Simulation summary

Compound  Symmetry  Case  Method  Remark  Average volume per atom [Å3/atom]  experiment
HfZrMo2O8  Pmmm  -  PBEsol  -  10.3  -
Ga4C  #221  -  MACE-MPA-0 (machine-learned potential)  -  15.9  -
YAl5N6  #164  -  r2SCAN  -  9.2  -
K3OCl  #221  -  LDA  -  25.1  -
ordered Sn0.125Si0.875  #160  -  LDA  -  21.5  -
ordered Sn0.25Ge0.25Si0.5O2  #5  ε_biax = +3% in the (001) plane  PBE  -  17.1  -
W2CoPt  #25  -  r2SCAN  -  14.2  -
Be2PI  #156  -  LDA  -  19.3  -
selenium  #152  ε_biax = +2% in the (0001) plane  r²SCAN+D3(BJ)  -  27.7  unstrained Se (P3121): volume = 26.10 Å³/atom (diffraction)
ordered GaP0.5As0.5  #156  ε_biax = +1.5% in the (0001) plane  r2SCAN  -  22.0  -
LaFeAl2O6  #123  -  r2SCAN  not the ground state  10.1  -
TiSi3Ge4  P-43m  -  PET-OMat-S (machine-learned potential)  -  23.2  -
zirconium tetraiodide  #215  ε_biax = +2% in the (001) plane  LDA  -  42.8  -
ordered Ga0.5Al0.5P  #115  ε_biax = -1% in the (001) plane  r2SCAN  -  20.2  -
HfSi7C8  Pm  -  PBE  -  11.2  -
Zn3GaPAs2  #187  -  r2SCAN  -  19.9  -